Computed values

When alpha-MgCl2 (R-3m) (+2.4% biaxial strain in the (0001) plane) is calculated with PBE+D3(BJ), the strain energy is 6.381 meV per atom and the mean in-plane stress (negative in compression) is 1.892 GPa.
When rock-salt TiN (Fm-3m) (+0.75% uniaxial strain along [111]) is calculated with rev-vdW-DF2, the density of electronic states g(E) within roughly 0.2 eV on either side of the Fermi level is 0.423 states/eV per atom, the average electron speed at the Fermi level is 7.000 10⁵ m/s, the strain energy is 0.684 meV per atom and the uniaxial tensile stress (negative in compression) is 3.123 GPa.
When tetragonal Sr2ZrRuO6 (P4/mmm, tetragonal) is calculated with WC (remark: not the ground state), the net magnetization is 0.2 μ_B/atom.
When tetragonal LaYAl2O6 (I-42m, tetragonal) (-2% biaxial strain in the (001) plane) is calculated with HSE06@PBE, the calculated band-gap energy is 5.2 eV.
When orthorhombic FePdB2 (Imma, orthorhombic) is calculated with DFT-PBEsol, the net magnetization is 0.2 μ_B/atom.
When hexagonal LiAuS (P63/mmc, hexagonal) is calculated with BLYP, the enthalpy of formation is -0.6 eV atom⁻¹.
We ran PET-OMAD-S (machine-learned potential) on tetragonal LiBeP (P4/nmm, tetragonal) (+1.5% biaxial strain in the (001) plane) and found that its volume per atom is 13 A^3/atom. When unstrained LiBeP (P4/nmm) is measured, the volume is 13.15 Å³/atom (diffraction).
When tetragonal KMgP (P4/nmm, tetragonal) (-4.5% biaxial strain in the (110) plane) is calculated with DFT-r2SCAN, the εs is 10.
When orthorhombic Sn2CSiO8 (Cmmm, orthorhombic) is calculated with MACE-MPA-0 (machine-learned potential), the enthalpy of formation is -1.5 eV atom⁻¹.
When monoclinic cadmium metasilicate (CdSiO3) (C2/m, monoclinic) (-1.5% biaxial strain in the (100) plane) is calculated with DFT-PBE, the a-axis lattice constant is 14.26 angstrom, the b-axis lattice constant is 2.950 angstrom, the c-axis lattice parameter is 5.978 angstrom, the D_calc is 4.998 g cm⁻³, the mean nearest-neighbor separation is 1.750 angstrom and the minimum first-shell distance around Cd is 2.181 angstrom. In the lab, unstrained CdSiO3 (monoclinic, P21/c) shows a density of 5.1 g/cm³ (298 K).
We ran PET-OMAD-S (machine-learned potential) on rhombohedral gallium(III) antimonide (GaSb) (R-3m, rhombohedral) (at 2 GPa) and found that its elastic modulus C11 is 78.56 GPa, its elastic modulus C12 is 62.53 GPa, its elastic modulus C13 is 55.99 GPa, its elastic modulus C33 is 72.55 GPa and its elastic modulus C44 is 7.18 GPa.
When SnSi2O6 (C2) (-1.5% uniaxial strain along [100], other dimensions held) is calculated with r2SCAN+D3(BJ), the calculated minimum direct band gap is 4.016 eV.
When cubic ZrPtSi (F-43m, cubic) (on the lattice of TiPtSi) is calculated with PBE0, the calculated band-gap energy is 2.9 eV.
We ran DFT (LDA) on monoclinic WAs2O7 (P21/c, monoclinic) (+1.6% biaxial strain in the (010) plane) and found that its calculated band-gap energy is 2.6 eV.
When orthorhombic CaFe2Ta2O9 (Cmc21, orthorhombic) is calculated with DFT-r2SCAN, the max. atomic spin moment ms is 3.990 μB.
We ran DFT-PBEsol on trigonal Co2AuCu3Sn6 (P312, trigonal) (+2.4% uniaxial strain along [11-20]) and found that its calculated band-gap energy is 0.0 eV.
We ran DFT-r2SCAN on cubic TiV2 (Fd-3m, cubic) (-1.5% uniaxial strain along [111]) and found that its volume per atom is 15 A^3/atom.
We ran DFT-PBEsol on tetragonal YPt2CdP (P4/nmm, tetragonal) and found that its volume per atom is 19 A^3/atom.
We ran PBE0@PBE on monoclinic ordered W0.25Mo0.75O3 (Pm, monoclinic) (+2.4% biaxial strain in the (001) plane) and found that its calculated minimum direct band gap is 4.972 eV.
We ran PET-OMat-S (machine-learned potential) on Hf5NbN6 (C2/m) and found that its lowest zone-center optical phonon frequency (negative if imaginary) is 103.6 1/cm.
We ran DFT-PBE on trigonal Ag2SnF6 (P-31m, trigonal) and found that its conduction-band effective mass is 0.47 m_0.
We ran MACE-MPA-0 (machine-learned potential) on tetragonal zirconium silicon sulfide (ZrSiS) (P4/nmm, tetragonal) (+0.5% biaxial strain in the (001) plane) and found that its volume per atom is 17 A^3/atom. Measurements on unstrained ZrSiS (P4/nmm) find a volume of 16.86 Å³/atom (diffraction).
When a free-standing 2D crystal of ordered W0.5Mo0.5Se2 (+1.5% uniaxial strain in its plane, at right angles to a shortest lattice vector) is calculated with DFT-PBE, the E_vac − E_VBM is 5.2 eV.
When cubic titanium(IV) oxide (TiO2) (Fd-3m, cubic) (-0.75% biaxial strain in the (110) plane) is calculated with GLLB-SC, the conduction-band effective mass is 1.15 m_0. In experiments on unstrained TiO2 (anatase, I41/amd), the electron mass is 1 m_e (smallest effective mass, slightly oxygen-deficient).
When cubic strontium hafnium oxide is calculated with MACE-MPA-0+D3(BJ) (machine-learned potential), the total energy with respect to the Cmcm structure is 35.20 meV per atom.
We ran WC+SOC on trigonal lithium indium ditelluride (LiInTe2) (P3m1, trigonal) and found that its calculated band-gap energy is 0.0 eV. In experiments on LiInTe2 (chalcopyrite, I-42d), the band gap is 1.46 eV.
We ran Tersoff (force field) on cubic gallium monoarsenide (-2% uniaxial strain along [001]) and found that its strain energy is 2.700 meV per atom and its uniaxial tensile stress (negative in compression) is -1.882 GPa.
We ran DFT-PBEsol on trigonal MgZnPI (P3m1, trigonal) and found that its lowest zone-center optical phonon frequency (negative if imaginary) is 59.04 1/cm.
We ran DFT-PBE on a free-standing 2D crystal of ordered Hf0.5Zr0.5Se2 and found that its electron affinity χ is 5.1 eV.
When tetragonal BSbO4 (I-4, tetragonal) is calculated with SevenNet-0+D3(BJ) (machine-learned potential), the Voigt–Reuss–Hill shear modulus is 20.90 GPa, the E_Hill is 52.18 GPa, the elastic modulus C11 is 66.28 GPa, the elastic modulus C12 is 0.28 GPa, the elastic modulus C13 is 31.79 GPa and the elastic modulus C33 is 62.49 GPa.
We ran PET-OMAD-S (machine-learned potential) on CuPt-type In0.5Ga0.5P (remark: without LO-TO splitting) and found that its highest optical phonon frequency at Γ is 345 1/cm. In the lab, In0.5Ga0.5P (alloy, F-43m) shows a highest zone-centre phonon of 372 cm⁻¹ (infrared transmission).
We ran DFT (LDA) on monoclinic SnSTe (P21/m, monoclinic) (+1% biaxial strain in the (010) plane) and found that its calculated band-gap energy is 0.0 eV.